Simulation summary

Task: estimate the DFT (LDA) result for SnWO5 (I4mm) (under an applied pressure of 3 GPa).
Answer: mean atomic volume 17.7 Å³/atom

Q: What does PET-MAD-S 1.6 (machine-learned potential) give for In5AlN6 (P31m)?
A: The mean atomic volume is 14.6 Å³/atom.

Q: What does PET-OMAD-S (machine-learned potential) give for bcc Sn?
A: The mean atomic volume is 25.9 Å³/atom.
As measured, Sn (I41/amd) has a volume of 27.06 Å³/atom (298 K, diffraction).

Task: estimate the AM05 result for HfSi4CGe4 (R3m).
Answer: mean atomic volume 19.1 Å³/atom

Q: What does rev-vdW-DF2 give for Sn3Ge7 (R3m)?
A: The mean atomic volume is 28.1 Å³/atom.

Q: What does DFT (r2SCAN) give for cubic ZrC?
A: The mean atomic volume is 13.1 Å³/atom.
Experimentally, it has a volume of 12.98 Å³/atom (298 K, diffraction).

Q: What does DFT-PBEsol give for chalcopyrite CuAlSe2 (I-42d)?
A: The mean atomic volume is 21.3 Å³/atom.
In experiments on CuAlSe2 (I-42d), the volume is 21.54 Å³/atom (diffraction).

Q: What does SevenNet-0+D3(BJ) (machine-learned potential) give for orthorhombic MgSiN2 (Pna2_1) ((100) biaxial strain, ε = -3%)?
A: The mean atomic volume is 10.2 Å³/atom.

Q: What does PET-OMat-S (machine-learned potential) give for Sr2AlSbO6 (Fm-3m)?
A: The mean atomic volume is 12.1 Å³/atom.

Task: estimate the DFT-PBEsol result for Y3ScO6 (R3).
Answer: mean atomic volume 13.5 Å³/atom

Task: estimate the DFT (r2SCAN) result for Mg2SSe (P4/mmm) (-1.5% uniaxial strain along [110]).
Answer: mean atomic volume 18.8 Å³/atom

Task: estimate the RPBE result for Ga5AlPSb5 (Cm).
Answer: mean atomic volume 29.8 Å³/atom